Computed values

Compound, Space group, Case, lab value, Method, Remark, Result
Co₂InZr₂(100) surface, P4/mbm, -, -, DFT (r2SCAN), -, surface energy γ 1.94 J/m²
BaO₆, C2/c, -, -, hybrid DFT (HSE06), -, calculated bandgap 1.23 eV
AsGeW, C2/m, -, -, DFT (r2SCAN), -, E_form -0.02 eV atom⁻¹
InSnTe3, R-3, -, -, r2SCAN+rVV10, -, density 6.05 g/cm3; E_hull (compound itself excluded from the hull) 57 meV/atom; cohesive energy per atom 3.00 eV atom⁻¹
MgBeS2, Pna21, -, -, DFT (r2SCAN), -, Debye-averaged speed of sound 4.45 km/s; maximum sound velocity over all directions 7.72 km/s; min. single-crystal sound speed (all directions) 3.62 km/s; polycrystalline specific acoustic impedance ρv_L 16.5 MRayl; amorphous limit of the lattice thermal conductivity at 300 K from the Cahill model 1.03 W/m-K
Ba₆Bi₆O₁₇(010) surface, Immm, -, -, DFT (r2SCAN), perhaps lowered by a distortion, surface energy γ 0.37 J/m²
chalcopyrite AgInSe2, I-42d, "temperature: 900, bands: hse06, carriers: electrons, doping: 19", -, strained cells' stresses (r2SCAN), -, longitudinal elastic constant supplied to AMSET 69 GPa
MgFeC2, Amm2, "gap: HSE06, wavelength: 193, period: 100, width: 30, height: 150", -, "Meep, on PBEsol", -, wire-grid polarizer extinction ratio at 193 nm 21.4 dB; transmittance of the wire-grid polariser at a wavelength of 193 nm 28 %
K₂S₂Zn, Ibam, -, "band gap 3.9 eV (powder, diffuse reflectance)", hybrid DFT (HSE06), -, calculated direct gap Eg^dir 3.74 eV; density 2.60 g/cm3; E_hull (compound itself excluded from the hull) -47 meV/atom
Cl₆IrMn, C2, -, -, hybrid DFT (HSE06), -, calculated bandgap 0.59 eV
Sc₃Si₅, P6̄2m, -, -, "r2SCAN+rVV10, with independent particles", -, imaginary refractive index k of the film at 365 nm 3.38; real part of the film's complex refractive index at 365 nm 2.35
BiCu3Mn4O12, Im-3, -, -, DFT (r2SCAN), -, density 6.99 g/cm3; E_hull (compound itself excluded from the hull) 18 meV/atom; cohesive energy per atom 4.61 eV atom⁻¹; density of states at the Fermi level 0.20 per eV per atom